First-principles data

In experiments on CdTe (F-43m), the volume is 34.01 Å³/atom (diffraction).
Task: estimate the revPBE+D3(BJ) result for CdTe.
Answer: average volume per atom 34 Å³/atom

Experimentally, Zr2Ag (I4/mmm) has a volume of 21.08 Å³/atom (diffraction).
Q: What does PET-OMat-S (machine-learned potential) give for Zr2Ag (I4/mmm)?
A: The average volume per atom is 22 Å³/atom.